DFT results

α-MgH2 in P42/mnm, at 5 GPa
functional: PW91
mean atomic volume: 9.3 Å³/atom
measured: MgH2 (P42/mnm) at ambient pressure: volume = 10.27 Å³/atom (diffraction)